Computed values

| Compound | Space group | Method | Average volume per atom [Å³ per atom] | measured |
|---|---|---|---|---|
| triclinic CrFe$_2$LuO$_6$ | #1 | r²SCAN+U | 10.5 | - |
| monoclinic RhGa$_2$CuS$_5$ | #8 | r²SCAN+rVV10 | 19.0 | - |
| orthorhombic In$_2$Be$_3$O$_4$ | #35 | r²SCAN | 11.4 | - |
| trigonal NbScSe$_4$ | #143 | r²SCAN+rVV10 | 24.1 | - |
| orthorhombic TaGa$_2$O$_3$ | #63 | r²SCAN | 16.2 | - |
| TiWO4 | P21 | r²SCAN | 10.8 | - |
| monoclinic FeMnHoCP | #12 | r²SCAN | 13.2 | - |
| orthorhombic CaV$_2$O$_{10}$P$_2$ | #43 | r²SCAN+U | 11.1 | volume = 11.15 Å³/atom (293 K, diffraction) |